[r2SCAN+rVV10] ordered Mg₀.₂₅Hg₀.₅Cd₀.₂₅S (space group No. 121): formation energy = -0.70 eV/atom
[PBEsol] SiO₂ (space group No. 122), temperature: 600: lattice thermal conductivity along c at 600 K by the Boltzmann equation in PBEsol = 4.05 W/(m K)
[r2SCAN+U] beta-BiFeO3 (space group Pnma): formation energy = -1.51 eV/atom
[r2SCAN] LiRu7Rh4 (space group P-6m2), no spin: density = 11.50 g/cm³, cohesive energy = 5.62 eV/atom, states at Fermi level = 0.937 per eV per atom
[r2SCAN+U] Ag₄Ni₃O₈ (space group No. 12): shear modulus = 42 GPa, Young's modulus = 114 GPa
[r2SCAN] SrAu₂Sn₂(100) surface (space group No. 129): work function = 3.97 eV
[r2SCAN] ZrAuAl (space group F-43m): density = 8.40 g/cm³, energy above competing phases = 28 meV/atom, cohesive energy = 4.90 eV/atom
[r2SCAN] GeBrF(130) surface (space group No. 33): surface energy = 0.10 J/m2
[r2SCAN] BaLaNbVO₆ (space group No. 113): density = 6.60 g/cm³, cohesive energy = 6.57 eV/atom, states at Fermi level = 0.20 per eV per atom
[r2SCAN+U] NaAlCr₄O₈(311) surface (space group No. 216): surface energy = 1.38 J/m2
[r2SCAN] AlGe₂Si₂As(011̄2) surface (space group No. 156) (remark: may be polar): surface energy = 1.25 J/m2
[HSE06] YSi₃O (space group No. 164): calculated least direct gap = 1.58 eV
[r2SCAN] RuOs₂B₆(130) surface (space group No. 59): work function = 5.45 eV
[r2SCAN] ordered Hf₀.₇₅Ti₀.₂₅Pt(321) surface (space group No. 229) (remark: perhaps lowered by a distortion): surface energy = 1.50 J/m2
[r2SCAN] Rb₂NaBiF₆ (space group No. 14): shear modulus = 15 GPa, Young's modulus = 39 GPa
[r2SCAN+rVV10] chalcopyrite MgSiN₂ (space group No. 122): calculated least direct gap = 4.23 eV [lab value: MgSiN2 (Pna21): smallest direct gap = 6.35 eV (film, optical transmittance)]